Crystal, Space group, Case, lab value, Theory, Remark, Magnetic moment per atom [Bohr magnetons per atom]
LaCrGe3, P63/mmc, +1.5% biaxial strain in the (11-20) plane, "unstrained LaCrGe3 (hexagonal, P63/mmc): saturation moment per atom 0.25 μB", r2SCAN, -, 0.40
Mn-Ni-Al compound MnNiAl, "P6₃/mmc, No. 194", -, -, revPBE, -, 1.08
double perovskite La₂CrFeO₆, "R3̄, No. 148", -1% uniaxial strain parallel to [0001], -, revTPSS, not the ground state, 0.79
KLiMnF4, P63, -, -, PBE+U, -, 0.71
W-Co-Al compound WCo₂Al, "Fm3̄m, No. 225", -, -, PBEsol, -, 0.46
Ba-Eu-Ru-Al compound BaEuRu₄Al₆, "P6/mmm, No. 191", -, -, PBEsol, -, 0.62
Sb₂Co₂Ga₂O₉, "Pbam, No. 55", -, -, r2SCAN, -, 0.00
CsMnI₃ (cesium manganese iodide), "P6₃/mmc, No. 194", "-3.6% (0001) biaxial strain, out-of-plane dimension fixed", -, PBE, -, 0.00